Calculated properties

Compound, Symmetry, System, Method, Result, experiment
CsGdCdSe3, Cmcm, on the r2SCAN+rVV10 structure, PBEsol-1/2, theoretical least direct gap 2.47 eV, "band gap = 2.54 eV (single crystal, (001) face)"
Fe3P, I-4, -, LDA, spin moment of Fe 1.79 μB, "ordered moment = 1.25 μB (Fe3P type, for Fe, Fe(III) site, neutron diffraction)"
olivine-type Mg₂GeSe₄, -, -, HSE06, theoretical band gap 2.46 eV, "band gap = 2.02 eV (orthorhombic, single crystal)"
β-FeSe, P4/nmm, -, PBE+U, spin moment of Fe 3.34 μB, -
Al₃SrLiN₄, P1̄, single point on the r2SCAN geometry, G₀W₀@r2SCAN, theoretical least direct gap 5.11 eV, -
bertrandite Be₄Si₂O₉H₂, -, -, r2SCAN0, formation energy -2.73 eV/atom, -
In6S7, P21/m, -, r2SCAN0, volume 23.2 Å³/atom, volume = 22.86 Å³/atom (diffraction)
Al₂MgO₄ spinel, -, -, rVV10, longitudinal speed of sound 9.50 km/s; transverse speed of sound 5.32 km/s; Debye temperature 812 K, "longitudinal speed of sound = 9.956 km/s (spinel, single crystal, 298 K, natural ordered spinel, isotropic average from single-crystal elastic constants, resonant ultrasound), transverse speed of sound = 5.65 km/s (spinel), Debye temperature = 879 K (from elastic constants, from Voigt-Reuss-Hill speeds of measured elastic constants)"
ZrLa₂S₅, Pnma, -, revTPSS, formation energy -2.11 eV/atom, -
HgBa₂S₅, Pnma, -, r²SCAN, theoretical least direct gap 1.94 eV, -
Pd, Fm-3m, -, r2SCAN+rVV10, lattice constant a 3.894 Å, a = 3.87 Å (fcc)
B20 OsSi, -, -, "BEEF-vdW, with its ensemble's spread", formation energy -0.34 eV/atom, formation enthalpy = -65.2 kJ/mol (298 K)
hcp Tc, P6₃/mmc, -, OFR2, volume 14.1 Å³/atom, volume = 14.30 Å³/atom (diffraction)
Ca₄GdO₁₀B₃, Cm, -, r2SCAN+rVV10, volume 12.4 Å³/atom, volume = 12.49 Å³/atom (diffraction)
wurtzite ZnS, P6₃mc, -, HSE06, theoretical band gap 3.35 eV, "band gap = 3.91 eV (2H, 2 K, gap at Gamma)"
rock-salt SrTe, Fm3̄m, -, rev-vdW-DF2, elastic constant C33 86.1 GPa; elastic constant C44 15.0 GPa; elastic constant C66 15.0 GPa, -